{"formula": "tetragonal Tm2PdPtSb2", "sg": "P-4m2, #115", "case": "m/n superlattice, m = 1, n = 1", "xc": "PBEsol", "electronic DOS in a window of about ±0.4 eV centered on the Fermi energy [states/eV per atom]": 2.499, "spin polarization near EF [%]": -83.25, "maximum atom-resolved spin moment [μB]": 1.502}
{"formula": "hexagonal Sr4Pt2AuZn", "sg": "P-6m2, #187", "xc": "HSE06", "electronic DOS in a window of about ±0.4 eV centered on the Fermi energy [states/eV per atom]": 0.481}
{"formula": "tetragonal BaAg2SbAs", "sg": "I4mm, #107", "case": "m/n superlattice, m = 1, n = 1", "xc": "HSE12s", "electronic DOS in a window of about ±0.4 eV centered on the Fermi energy [states/eV per atom]": 0.280}
{"formula": "tetragonal La2FeRuAl6", "sg": "P4/mmm, #123", "case": "m/n superlattice, m = 1, n = 1", "xc": "PBEsol", "electronic DOS in a window of about ±0.4 eV centered on the Fermi energy [states/eV per atom]": 0.354, "GH [GPa]": 62.41, "Hill-averaged Young's modulus [GPa]": 153.6, "νH": 0.231, "isotropic aggregate VP [km/s]": 5.947, "vt (polycrystal) [km/s]": 3.518}
{"formula": "tetragonal ZrNbFe", "sg": "P4/mmm, #123", "case": "m/n superlattice, m = 1, n = 1", "xc": "TPSS", "electronic DOS in a window of about ±0.4 eV centered on the Fermi energy [states/eV per atom]": 0.862, "spin polarization near EF [%]": 2.81, "maximum atom-resolved spin moment [μB]": 1.522}
{"formula": "orthorhombic MoWPt4", "sg": "Pmmn, #59", "case": "m/n superlattice, m = 2, n = 2", "xc": "r2SCAN", "electronic DOS in a window of about ±0.4 eV centered on the Fermi energy [states/eV per atom]": 0.533}
{"formula": "Ti2SeS", "sg": "P-6m2", "case": "3 + 3 superlattice", "xc": "PBEsol", "electronic DOS in a window of about ±0.4 eV centered on the Fermi energy [states/eV per atom]": 0.338}
{"formula": "B19 TiAu", "measured": "ordered moment = 0.15 μB (orthorhombic Pmma, for Ti, neutron diffraction)", "xc": "MS2", "electronic DOS in a window of about ±0.4 eV centered on the Fermi energy [states/eV per atom]": 0.782, "spin polarization near EF [%]": 20.65, "maximum atom-resolved spin moment [μB]": 0.912}
{"formula": "tetragonal Nb2SnSiAs2", "sg": "P-4m2, #115", "case": "m/n superlattice, m = 1, n = 1", "xc": "HSE06", "electronic DOS in a window of about ±0.4 eV centered on the Fermi energy [states/eV per atom]": 0.210}
{"formula": "monoclinic AlGa", "sg": "C2/m, #12", "case": "m/n superlattice, m = 4, n = 4", "xc": "r2SCAN", "electronic DOS in a window of about ±0.4 eV centered on the Fermi energy [states/eV per atom]": 0.339}
{"formula": "orthorhombic HfZrNi4Si4", "sg": "Cmme, #67", "case": "m/n superlattice, m = 2, n = 2", "xc": "r2SCAN", "electronic DOS in a window of about ±0.4 eV centered on the Fermi energy [states/eV per atom]": 0.544}
{"formula": "tetragonal Ca2Pd4SnGeSi2", "sg": "P4mm, #99", "case": "m/n superlattice, m = 2, n = 2", "xc": "HISS", "electronic DOS in a window of about ±0.4 eV centered on the Fermi energy [states/eV per atom]": 0.369}
{"formula": "hexagonal TaMoC2", "sg": "P-6m2, #187", "case": "m/n superlattice, m = 4, n = 4", "xc": "MS-PBEl", "electronic DOS in a window of about ±0.4 eV centered on the Fermi energy [states/eV per atom]": 0.483}
{"formula": "trigonal TaNbPt2Se6Te2", "sg": "P3m1, #156", "case": "m/n superlattice, m = 2, n = 2", "xc": "HSE06+D3(BJ)", "electronic DOS in a window of about ±0.4 eV centered on the Fermi energy [states/eV per atom]": 0.283}
{"formula": "monoclinic IrGaSi", "sg": "P2/m, #10", "case": "m/n superlattice, m = 1, n = 1", "xc": "r2SCAN", "electronic DOS in a window of about ±0.4 eV centered on the Fermi energy [states/eV per atom]": 0.305}
{"formula": "NaCl-type mercury(II) sulfide", "xc": "r²SCAN+SOC", "electronic DOS in a window of about ±0.4 eV centered on the Fermi energy [states/eV per atom]": 0.394}